Calculated properties

CaPd2SiP [I4mm], (100) surface, 4.1 Å film | DFT-LDA (remark: doubtful: it includes the strain energy of another functional's geometry) | E_surf: 1.29 J/m2
Hf2Ta2NbC5 [I4/mmm, no. 139] | GGA-PBEsol | lowest zone-center optical phonon frequency (negative if imaginary): 95.33 cm^-1
BiGaSe3 [P21/m, no. 11], (010) face, d_slab = 7.8 Å | GGA-PBEsol (remark: doubtful: the cells may differ in a second way, such as a distortion that only some of them made, so their differences needn't come from the stated change) | valence band maximum below the vacuum level: 5.36 eV
MgMn5O8 [I-4m2, no. 119], Fe_Mn (site 1 of 2), 1 out of 10 | DFT-LDA (remark: not the ground state; doubtful: the moment doesn't fit the electron count, so bands are partly filled on this k-mesh) | total spin magnetic moment of the cell: 40.67 Bohr magnetons | highest spin magnetic moment among all atomic sites: 4.405 Bohr magnetons
CoCu5Al4 [C2/m, no. 12], (010) face, d_slab = 5.9 Å | GGA-PBEsol | net spin moment: 0.05 μB per atom
Mg2ScPd [Cmcm, no. 63] | AM05 | density of states N(E) averaged over approximately EF ± 0.4 eV: 0.644 states/eV per atom
SrMgH4 [Cmc21] | r²SCAN | formation energy: -0.49 eV/atom
TiCo2Al5 [I4/mmm, no. 139] | rVV10 | density of states N(E) averaged over approximately EF ± 0.4 eV: 0.492 states/eV per atom
MnS2 [R-3m, no. 166], two-dimensional crystal, number of layers: 1 | DFT-LDA | density of states N(E) averaged over approximately EF ± 0.2 eV: 0.443 states/eV per atom | spin polarization ratio near the Fermi energy: -28.01 % | highest spin magnetic moment among all atomic sites: 2.731 Bohr magnetons
Cu2Sb-type MnAlGe [P4/nmm] | PBEsol+SOC | density of states N(E) averaged over approximately EF ± 0.4 eV: 0.508 states/eV per atom | highest spin magnetic moment among all atomic sites: 2.107 Bohr magnetons | magnitude of the largest atomic orbital magnetic moment: 0.024 Bohr magnetons; vs measured: ordered moment 1.4 μB (powder, for Mn, neutron diffraction)
9R Li [R-3m, no. 166], (0001) face, d_slab = 14.9 Å | MEAM (force field) | E_surf: 0.37 J/m2
Fe7Ir [I4/mmm, no. 139], v_Fe⁰ (site 1 of 3), supercell of 32 atoms | PBEsol+DMFT | maximum dynamically screened moment of a d shell in the paramagnetic state: 2.136 Bohr magnetons | maximum short-time (τ = 0) d-shell moment: 2.543 Bohr magnetons